Calculated properties

DFT (r2SCAN) predicts that a (001)-oriented surface of rock-salt titanium nitride (14.7 Å film) has a work function of 2.72 eV. When TiN (Fm-3m) is measured, the work function is 3.74 eV (approximate value).
DFT-PBE gives a (110)-oriented surface of VWSi₄ (vanadium tungsten silicide) [No. 12] (8.9 Å film) a work function of 4.93 eV.
r2SCAN+SOC gives the (100) surface of Ru5Rh2 [C2/m] (8.8 Å film) a work function of 4.76 eV.
DFT-PBEsol predicts that a sheet of Hf2Te3S3 (under +1% of biaxial strain in its plane) has a work function of 4.90 eV.
DFT (LDA) gives a (101)-oriented surface of Zr-Fe compound Zr₂Fe [No. 140] (10.4 Å film) a work function of 3.97 eV.
DFT-PBE predicts that a (001)-oriented surface of rock-salt yttrium arsenide [No. 225] (14.6 Å film) has a work function of 4.04 eV.
vdW-DF-C09 gives a (110) film of VPtSi (vanadium platinum silicide) (about 8 Å thick (on the ordered crystal's own axes)) a work function of 4.45 eV.
DFT-PBE gives a (10-10)-oriented surface of TiReSi (titanium rhenium silicide) [No. 189] (19.7 Å film) a work function of 4.51 eV.
DFT-PBEsol predicts that a (001)-oriented surface of rock-salt zirconium nitride [No. 225] (20.5 Å film) has a work function of 2.31 eV. Experimentally, ZrN (Fm-3m) has a work function of 3.9 eV.
DFT-PBE gives a (100)-oriented surface of TiTaSiGe [No. 59] (5.4 Å film) a work function of 4.18 eV.
WC gives the (11-20) surface of YAl2Si2 [P-3m1] (8.4 Å film) a work function of 4.02 eV.
DFT-PBE gives a (110)-oriented surface of AgSe (silver selenide) [No. 216] (12.4 Å film) a work function of 5.82 eV.
DFT-PBEsol gives a (110)-oriented surface of Pd-Ni compound PdNi₃ [No. 47] (6.2 Å film) a work function of 5.19 eV.
TPSS predicts that a sheet of graphite (C) [P63/mmc] (3 layers) (remark: doubtful) has a work function of 4.15 eV. Experiment gives C (graphene, P63/mmc) a work function of 4.34 eV (monolayer, film).
DFT-PBEsol gives a (010)-oriented surface of ZrPtGe₂ (zirconium platinum germanide) [No. 31] (18.6 Å film) a work function of 3.80 eV.
DFT-PBEsol gives a (001)-oriented surface of rock-salt titanium carbide [No. 225] (12.9 Å film) a work function of 4.61 eV. Measurements on it find a work function of 3.8 eV ((001) face, experiment quoted from Oshima et al.).